DFT results

1. tetragonal AlNi<sub>4</sub>Zn<sub>3</sub> (I4/mmm): vdW-DF3-opt2 density of states within about 0.2 eV of the Fermi level 0.361 states/eV per atom
2. tetragonal AsBaPt<sub>2</sub> (I-42d), at 1 GPa: HISS (remark: doubtful) density of states within about 0.2 eV of the Fermi level 0.180 states/eV per atom
3. HfZrNi4 (F-43m): DFT-LDA density of states within about 0.2 eV of the Fermi level 0.872 states/eV per atom
4. InAlBSb3 (Cm): GGA-PBEsol density of states within about 0.2 eV of the Fermi level 0.046 states/eV per atom, shear modulus (Hill average) 32.47 GPa, Young's modulus (Hill average) 82.46 GPa, Poisson's ratio (Hill average) 0.270, Vickers hardness (empirical estimate) 4.902 GPa, longitudinal speed of sound in a polycrystal 4.367 km/s
5. cubic AlCoNiTi (F-43m): WC density of states within about 0.2 eV of the Fermi level 0.910 states/eV per atom, mean Fermi velocity 2.684 10⁵ m/s
6. tetragonal Pt<sub>2</sub>ScZn (I4/mmm), -2.25% uniaxial strain along [100]: LDA (VWN) density of states within about 0.2 eV of the Fermi level 0.300 states/eV per atom, mean Fermi velocity 7.215 10⁵ m/s
7. tetragonal CuNiSi<sub>2</sub>Zr (I-4m2): SOGGA density of states within about 0.2 eV of the Fermi level 0.277 states/eV per atom, shear modulus (Hill average) 93.80 GPa, Young's modulus (Hill average) 239.4 GPa, elastic constant C11 268.2 GPa, elastic constant C12 116.2 GPa, elastic constant C13 136.2 GPa
8. orthorhombic Ag<sub>3</sub>Al<sub>5</sub> (Fmm2): GGA-PBEsol (remark: doubtful) density of states within about 0.2 eV of the Fermi level 0.353 states/eV per atom
9. ω-Zr (P6/mmm): HSE03 density of states within about 0.2 eV of the Fermi level 0.758 states/eV per atom, mean Fermi velocity 3.336 10⁵ m/s
10. tetragonal Nb<sub>2</sub>RhV (P4/mmm), +4.5% biaxial strain in the (001) plane, other dimensions held: DFT-LDA density of states within about 0.2 eV of the Fermi level 1.007 states/eV per atom, mean Fermi velocity 2.836 10⁵ m/s
11. trigonal ordered PtSe<sub>1.5</sub>Te<sub>0.5</sub> (P3m1), +1% uniaxial strain along [1-100]: r2SCAN+rVV10 density of states within about 0.2 eV of the Fermi level 0.266 states/eV per atom
12. tetragonal NbSc<sub>2</sub>Si<sub>2</sub> (P4/mbm): MS-PBEl density of states within about 0.2 eV of the Fermi level 0.767 states/eV per atom
13. fluorite-type PtSn<sub>2</sub>: r2SCAN+rVV10 density of states within about 0.2 eV of the Fermi level 0.313 states/eV per atom, mean Fermi velocity 9.295 10⁵ m/s, Drude plasma energy (mean over directions) 5.886 eV, resistivity times mean free path, ρλ (mean over directions) 14.67 10⁻¹⁶ Ω m²
14. trigonal C<sub>4</sub>MoSiV<sub>2</sub> (P3m1), -1.5% biaxial strain in the (0001) plane: DFT-LDA density of states within about 0.2 eV of the Fermi level 0.517 states/eV per atom, energy relative to the unstrained cell 4.366 meV/atom, mean in-plane stress, positive in tension -4.072 GPa
15. orthorhombic Al<sub>3</sub>GeSr<sub>2</sub> (Pmm2): r2SCAN meta-GGA density of states within about 0.2 eV of the Fermi level 0.314 states/eV per atom, Drude plasma energy (mean over directions) 2.989 eV, resistivity times mean free path, ρλ (mean over directions) 31.39 10⁻¹⁶ Ω m²
16. fcc platinum, +3% uniaxial strain along [111]: r2SCAN+rVV10 density of states within about 0.2 eV of the Fermi level 1.688 states/eV per atom, mean Fermi velocity 4.385 10⁵ m/s, Drude plasma energy (mean over directions) 8.956 eV, Drude plasma energy (in the basal plane) 9.239 eV, Drude plasma energy (along c) 8.361 eV, resistivity times mean free path, ρλ (mean over directions) 3.691 10⁻¹⁶ Ω m²; vs experiment: unstrained Pt (Fm-3m): plasma energy 5.15 eV (Drude fit by eye to infrared optical constants)